formula  symmetry  case  functional  remark  result  experimental value
NaInGa4Se8  P-42m  on the lattice of CuInGa4Se8  PBEsol  -  calculated lowest direct band-gap energy E_dir 0.825 eV  -
trigonal Ho2CN2O2  P-3m1  P = 20 GPa  r2SCAN  -  net spin moment 1.1 Bohr magnetons per atom  -
WTiMo2Te8  Imm2  +2.4% uniaxial strain along [010]  rev-vdW-DF2  -  density of states within about 0.4 eV of the Fermi energy 0.504 states/eV per atom; strain energy E_s 1.350 meV atom⁻¹; uniaxial stress (tension positive) 0.759 GPa  -
Mo2IrNiSi2  F-43m  -  AM05  -  density of states within about 0.4 eV of the Fermi energy 0.959 states/eV per atom  -
Mg6SnAl  P4/mmm  +1% biaxial strain in the (100) plane  vdW-DF2  -  calculated band gap 0.0 eV  -
tetragonal Mo4Ir  I4/m  -  LDA  -  density of states within about 0.2 eV of the Fermi energy 1.135 states/eV per atom  -
hexagonal Ta4Al23  P63/mmc  -  PBEsol  -  lowest zone-center optical phonon frequency (negative if imaginary) 53.04 cm^-1  -
In6WO12  R-3  +3.6% shear strain between [1-100] and [0001]  PBE0@PBE  -  calculated lowest direct band-gap energy E_dir 4.373 eV  -
GaAl4NAs4  Imm2  -  LDA  -  density of states within about 0.2 eV of the Fermi energy 0.017 states/eV per atom  -
hexagonal Y3InN2  P63/mmc  P = 8 GPa  TM  -  volume 18 Å³/atom  -
rhombohedral Sr4Pd2Au  R3m  R3m configuration, 75% heteroatomic pairs  PBEsol  -  volume 29 Å³/atom  -
tetragonal Al2Mo2AgCu3  P4mm  -  LDA  -  density of states within about 0.2 eV of the Fermi energy 0.428 states/eV per atom  -
monoclinic LiPO2  P21/m  -  PBEsol+D3(BJ)  doubtful: it relaxed to a cell whose proportions differ from the given one's by over 8%  calculated band gap 3.2 eV  -
orthorhombic MoSi2  Cmcm  -  r2SCAN  -  ΔH_f -0.2 eV atom⁻¹  MoSi2 (tetragonal, I4/mmm): formation enthalpy -131.8 kJ/mol (298 K)
orthorhombic RuP4  C2221  -  SevenNet-l3i5 (machine-learned potential)  -  ΔH_f -0.5 eV atom⁻¹  -
orthorhombic FeCo2PtNi4  Pmmm  -  PBEsol  -  aggregate compressional wave velocity V_P 5.795 km s⁻¹; polycrystalline shear wave velocity 3.124 km s⁻¹; elastic-constant Debye temperature T_D 464.7 K  -
trigonal In5GaP3Sb3  P3m1  uniaxially strained by +2.4% along [0001], zero transverse strain  r2SCAN  -  strain energy E_s 5.545 meV atom⁻¹; uniaxial stress (tension positive) 2.468 GPa  -
tetragonal Ni12AlP3  P4/mmm  +1.6% equibiaxial strain in (100)  PET-MAD-S 1.6 (machine-learned potential)  -  strain energy E_s 4.770 meV atom⁻¹; average in-plane stress (tensile positive) 4.353 GPa  -
C4N5S3  P-1  -2% uniaxial strain along [010]  r2SCAN+D4  -  volume 13 Å³/atom  unstrained C4N5S3 (P-1): volume 14.26 Å³/atom (293 K, diffraction)
full-Heusler MnFe2Si  -  +1.5% equibiaxial strain in (001)  PBEsol  -  density of states within about 0.2 eV of the Fermi energy 0.878 states/eV per atom; mean Fermi speed 1.419 10⁵ m/s; spin polarization near E_F 95.84 %; largest on-site spin moment 2.343 Bohr magnetons; strain energy E_s 0.490 meV atom⁻¹; average in-plane stress (tensile positive) 2.188 GPa  -
tetragonal Mn2Rh5Cu  I4/mmm  -  r2SCAN  not the ground state  density of states within about 0.4 eV of the Fermi energy 1.069 states/eV per atom; spin polarization near E_F -4.64 %; largest on-site spin moment 3.538 Bohr magnetons  -
Ba3LaCu4  P4/mmm  -  PBEsol  -  volume 27 Å³/atom  -
Pb2SSe  -  2D slab  PBEsol  -  a-axis lattice constant 4.249 Å; lattice parameter b 4.257 Å; mean distance to the closest neighbouring atom 2.721 Å; distance between the outermost atomic planes 2.773 Å; minimum first-shell distance around S 2.668 Å; longest S bond length in the first coordination shell 3.078 Å  -
rhombohedral TaNb4N5  R-3m  P = 6 GPa  r2SCAN+rVV10  -  density of states within about 0.2 eV of the Fermi energy 0.444 states/eV per atom  -